{"formula": "CdMg₄SSe₄", "sg": "Imm2", "xc": "PBEsol", "mean atomic volume [Å³ per atom]": 25.8}
{"formula": "Bi2Se2Te", "sg": "I4/mmm", "xc": "SevenNet-0 (machine-learned potential)", "remark": "doubtful: it relaxed to a cell whose proportions differ from the given one's by over 8%", "mean atomic volume [Å³ per atom]": 29.7, "measured": "Bi2Se2Te (R-3m): volume = 29.43 Å³/atom (diffraction)"}
{"formula": "SnPbGe2Si8", "sg": "P1", "case": "+2.4% biaxial strain in the (010) plane", "xc": "PBEsol", "mean atomic volume [Å³ per atom]": 23.5}
{"formula": "ScCuSe₂", "sg": "P-42₁m", "xc": "PBEsol", "mean atomic volume [Å³ per atom]": 19.4}
{"formula": "CsRb2NbSe3Te", "sg": "Cm", "case": "+1% uniaxial strain along [010]", "xc": "PET-OMat-S (machine-learned potential)", "mean atomic volume [Å³ per atom]": 41.9}
{"formula": "silver fluoride", "sg": "P6₃/mmc", "xc": "r2SCAN", "mean atomic volume [Å³ per atom]": 14.2, "measured": "AgF (Fm-3m): volume = 14.89 Å³/atom (diffraction)"}
{"formula": "Mg2Sc6Fe3Co", "sg": "I4mm", "xc": "r2SCAN", "remark": "doubtful: the cells may be in different spin or electronic states, so their differences needn't come from the stated change", "mean atomic volume [Å³ per atom]": 17.8}
{"formula": "Ge₇Si", "sg": "Cm", "xc": "r2SCAN", "mean atomic volume [Å³ per atom]": 22.4}
{"formula": "BiTeF", "sg": "P6₃mc", "xc": "SOGGA", "mean atomic volume [Å³ per atom]": 26.2}
{"formula": "MgHg3SeTe3", "sg": "Cm", "xc": "MACE-MPA-0+D3(BJ) (machine-learned potential)", "mean atomic volume [Å³ per atom]": 33.3}
{"formula": "SrNiSn₃", "sg": "I4mm", "xc": "r2SCAN", "mean atomic volume [Å³ per atom]": 24.5, "measured": "volume = 24.44 Å³/atom (diffraction)"}
{"formula": "Rb₂NaRhI₄Br₂", "sg": "C2/m", "xc": "LDA", "mean atomic volume [Å³ per atom]": 33.7}
{"formula": "BAl₄As₄Sb", "sg": "I-4m2", "xc": "HSE06", "mean atomic volume [Å³ per atom]": 22.1}
{"formula": "NbZr₂TiN₄", "sg": "Pmm2", "xc": "r2SCAN", "mean atomic volume [Å³ per atom]": 11.1}
{"formula": "Pt₃SSe₃Te₂", "sg": "P3m1", "xc": "HSE06+D3(BJ)", "remark": "doubtful: it relaxed to a cell whose proportions differ from the given one's by over 8%", "mean atomic volume [Å³ per atom]": 19.9}
{"formula": "MnP-type palladium monosilicide", "xc": "r2SCAN", "mean atomic volume [Å³ per atom]": 14.8, "measured": "volume = 14.51 Å³/atom (diffraction)"}